- B1 lead selenide: HSE06 (remark: without LO-TO splitting) highest zone-center phonon frequency 28 cm⁻¹ [expt.: zone-centre TO phonon 44 cm⁻¹ (300 K)]
- cobalt monosilicide (space group Immm), on the lattice of RuSi: r2SCAN (remark: doubtful: differences from other cells or methods may come from unequal k-meshes, smearings or other settings; without LO-TO splitting) highest zone-center phonon frequency 445 cm⁻¹ [expt.: unstrained CoSi (B20 cubic, P213): highest zone-centre phonon 423.4 cm⁻¹ (single crystal, 40 K, inelastic neutron scattering)]
- Sc2ZnAl3 (space group R-3m), -0.75% biaxial strain in the (0001) plane: PBEsol (remark: without LO-TO splitting) highest zone-center phonon frequency 467 cm⁻¹
- YCuSn (space group P6$_3$mc): r2SCAN (remark: without LO-TO splitting) highest zone-center phonon frequency 195 cm⁻¹
- Sb5AlN3P3 (space group P3m1): PET-OMat-S (machine-learned potential) (remark: without LO-TO splitting) highest zone-center phonon frequency 625 cm⁻¹
- AlScN$_2$ (space group P$\bar{4}$m2): PBEsol (remark: without LO-TO splitting) highest zone-center phonon frequency 654 cm⁻¹
- HfZrB$_4$ (space group P6/mmm): PBEsol (remark: without LO-TO splitting) highest zone-center phonon frequency 812 cm⁻¹
- ZrGa$_2$Ge (space group P4/mmm): PBEsol (remark: without LO-TO splitting) highest zone-center phonon frequency 216 cm⁻¹